Computed values

HSE06 gives monoclinic Ti<sub>4</sub>Sc<sub>2</sub>O<sub>11</sub> [#9] a computed least direct gap of 4.40 eV. HSE06+D3 predicts that GeTe2Se2S6O18F6 [P-1] has a computed least direct gap of 2.09 eV, a density of 3.11 g/cm³ and an energy above competing phases of 27 meV/atom. HSE06 predicts that trigonal Rb<sub>2</sub>ScH<sub>2</sub>P<sub>2</sub>O<sub>6</sub>Cl [#164] has a computed least direct gap of 6.28 eV. HSE06 predicts that chalcopyrite CaGeN<sub>2</sub> has a computed least direct gap of 4.03 eV. HSE06 gives tetragonal WLi<sub>2</sub>SiN<sub>4</sub> [#82] a computed least direct gap of 3.89 eV and a computed band gap with spin-orbit coupling of 3.70 eV. HSE06 predicts that Cs4PbSnGe2 [I-4] has a computed least direct gap of 1.26 eV and a computed band gap with spin-orbit coupling of 1.15 eV. HSE06 predicts that trigonal W<sub>2</sub>AlTlO<sub>8</sub> [#164] has a computed least direct gap of 5.94 eV and a computed band gap with spin-orbit coupling of 5.73 eV. HSE06 gives tetragonal Zn<sub>2</sub>CdSe<sub>2</sub>Br<sub>2</sub> [#115] a computed least direct gap of 2.70 eV. In experiments on GeSe (Pnma), the smallest direct gap is 1.15 eV (single crystal, room-temperature absorption) and the band gap is 1.08 eV (indirect). HSE06 gives GeSe [P21/m] a computed least direct gap of 0.60 eV and a computed band gap with spin-orbit coupling of 0.50 eV. HSE06 predicts that rhombohedral Th<sub>2</sub>SrB<sub>2</sub>O<sub>8</sub> [#166] has a computed least direct gap of 4.95 eV. HSE06 gives monoclinic Al<sub>4</sub>Au<sub>3</sub>Mg<sub>4</sub>LiO<sub>12</sub> [#12] a computed least direct gap of 2.65 eV and a computed band gap with spin-orbit coupling of 2.16 eV. HSE06 gives orthorhombic Al<sub>6</sub>Sb<sub>4</sub>Te<sub>3</sub> [#44] a computed least direct gap of 1.58 eV. HSE06 predicts that rhombohedral NbBa<sub>2</sub>SbO<sub>6</sub> [#146] has a computed least direct gap of 3.69 eV and a computed band gap with spin-orbit coupling of 3.24 eV. HSE06 predicts that tetragonal ordered Mg<sub>0.5</sub>Zn<sub>0.5</sub>Sb<sub>2</sub> [#76] has a computed least direct gap of 1.47 eV. PBE0 predicts that Cs2BeTiO4 [F-43m] has a computed least direct gap of 7.16 eV, a density of 4.95 g/cm³ and an energy above competing phases of 65 meV/atom. r2SCANh predicts that monoclinic Be<sub>2</sub>LiBO<sub>4</sub> [#7] has a computed least direct gap of 9.19 eV, a density of 2.99 g/cm³ and an energy above competing phases of 41 meV/atom. HSE06 gives MgBeSe2 [I-42d] a computed least direct gap of 3.65 eV, a computed band gap with spin-orbit coupling of 3.52 eV, a density of 3.72 g/cm³ and an energy above competing phases of 45 meV/atom. HSE06 predicts that monoclinic ordered Sn<sub>0.375</sub>Ge<sub>0.5</sub>Si<sub>0.125</sub> [#5] has a computed least direct gap of 0.56 eV. When Sb2Se3 (phase not stated) is measured, the smallest direct gap is 1.17 eV (polycrystal, stoichiometric). HSE06 predicts that rhombohedral Sb<sub>2</sub>Se<sub>3</sub> has a computed least direct gap of 0.32 eV. HSE06 gives tetragonal ZnHg<sub>2</sub>MgSe<sub>4</sub> [#121] a computed least direct gap of 1.23 eV. In experiments on ReSeS (alloy, P-1), the optical gap is 1.39 eV (exciton peak in optical absorption). HSE06 gives triclinic ReSeS [#2] a computed least direct gap of 1.06 eV. HSE06 gives orthorhombic NOBF<sub>4</sub> [#19] a computed least direct gap of 5.18 eV. HSE06 gives tetragonal LaSbS<sub>4</sub> [#88] a computed least direct gap of 1.69 eV, a density of 4.28 g/cm³ and an energy above competing phases of 136 meV/atom. Experiment gives Li3VO4 (Pmn21) an optical gap of 3.87 eV (single crystal, UV-visible transmission edge). HSE06 predicts that Li3VO4 [Pmn21] has a computed least direct gap of 5.81 eV. HSE06 gives Sr2Ru3O8 [C2/m] a computed least direct gap of 1.94 eV and a computed band gap with spin-orbit coupling of 1.89 eV. HSE06 gives Cu2Mg5Cd3I18 [P321] a computed least direct gap of 2.45 eV. HSE06 predicts that cubic Pt<sub>2</sub>Y<sub>2</sub>O<sub>7</sub> [#227] has a computed least direct gap of 3.61 eV. HSE06 predicts that monoclinic YBaKRbSe<sub>3</sub>I [#11] has a computed least direct gap of 2.87 eV. HSE06 gives monoclinic TiPtO<sub>4</sub> [#11] a computed least direct gap of 2.55 eV. r²SCAN predicts that Li4AsSe4I [I-4] (no spin) has a computed least direct gap of 2.14 eV. HSE06 predicts that elpasolite Cs2NaBiF6 [Fm-3m] has a computed least direct gap of 6.68 eV. r2SCANh predicts that triclinic Mo<sub>3</sub>ZnTe<sub>2</sub>Se<sub>2</sub> [#2] has a computed least direct gap of 1.51 eV and a density of 7.17 g/cm³.